First-principles data

Formula, Symmetry, System, Functional, Calculated electronic band gap [eV], experiment
orthorhombic RuY3, Pnma, (001)-plane biaxial strain: -1%, PBEsol, 0.00, -
rhombohedral GaO3Sc, R3c, lattice parameters set to InGaO3 values, r2SCANh, 5.02, -
orthorhombic CdPb2SSe2, Immm, -, PBEsol, 0.24, -
hexagonal-diamond Ge, P63/mmc, +3.6% shear strain between [11-20] and [0001], GFN1-xTB (tight binding), 0.00, -
In2Ga4AlP7, Imm2, -, PBE0, 2.79, -
tetragonal yttrium orthotantalate, I-4m2, -, HSE06@PBE, 4.33, "YTaO4 (phase not stated): optical gap = 5.1 eV (undoped, absorption and luminescence spectra)"
tetragonal InRbTe2, I4/mcm, -, LDA, 0.94, -
MoCu5, R-3c, +3% biaxial strain in the (0001) plane, PBEsol, 0.00, -
monoclinic O8Sn3Zn2, C2/m, at 3 GPa, PBEsol, 1.47, -
monoclinic ordered Sn0.75Si0.25O2, C2/m, (001)-plane biaxial strain: +1%, r2SCAN, 1.98, -
SiSn, P63mc, -, HSE06, 0.79, -
tetragonal ordered Sc0.75Al0.25N, P4/mmm, uniaxial [110] strain of +1.2%, HSEsol, 1.02, -
rhombohedral ordered Mg0.5Zn0.5O, R-3m, (0001)-plane biaxial strain: -1%, HSE06@PBE, 4.25, Mg0.5Zn0.5O (alloy): band gap = 4.5 eV (film)
tetragonal Pt2Si2Th, I4/mmm, (100)-plane biaxial strain: -3.6%, PBEsol, 0.00, -
orthorhombic CaI3Na, Pnma, -, revPBE, 3.68, -
monoclinic ordered Rb0.4K0.6Cl, C2/m, (001)-plane biaxial strain: -2%, PBE0@PBE, 7.31, -
Ba2BiTaO6, P4/mmm, at 16 GPa, SCAN, 0.00, "Ba2BiTaO6 (R-3): band gap = 3.2 eV (film, 40 nm, optical absorption)"
ilmenite FeTiO3, R-3, -, PBE, 0.00, -
FeTe, -, "sheet, on the lattice of FeSe", HSE06, 0.00, -
RbBe2BO3F2, R32, on the lattice of CsBe2BO3F2, GLLB-SC, 10.48, unstrained RbBe2BO3F2 (R32): optical gap = 8.18 eV (UV absorption edge)
orthorhombic Mo4Ti, Fmmm, -, LDA, 0.00, -
trigonal As6BGa5, P3m1, (10-10)-plane biaxial strain: -3%, optB86b-vdW, 0.00, -
PbVS3, P63/mmc, -, HSE06, 0.00, -
rhombohedral MnO3Zr, R-3, lattice parameters set to MnTiO3 values, rev-vdW-DF2+U, 2.72, -
trigonal Ag2AlAsCo2, P3m1, -, LDA, 0.00, -
trigonal Mo3NbS7Se, P3m1, (0001)-plane biaxial strain: -1%, BLYP, 0.00, -
wurtzite magnesium monoxide, -, -, GW (G₀W₀@PBE), 5.64, "MgO (magnesia, Fm-3m): band gap = 7.8 eV"
trigonal Ge5Si7, P3m1, "(10-10)-plane biaxial strain: -1.5%, cell clamped out of plane", HSE06, 0.56, -
cubic perovskite caesium lead bromide, -, -, WC, 1.48, -
hexagonal ReS4Ti, P-6m2, -, r2SCAN+rVV10, 0.00, -
WTe2, -, "sheet, +2% biaxial strain in its plane", WC, 1.00, -
YScInN3, P3m1, -1% uniaxial strain along [0001], GW (G₀W₀@PBE), 1.99, -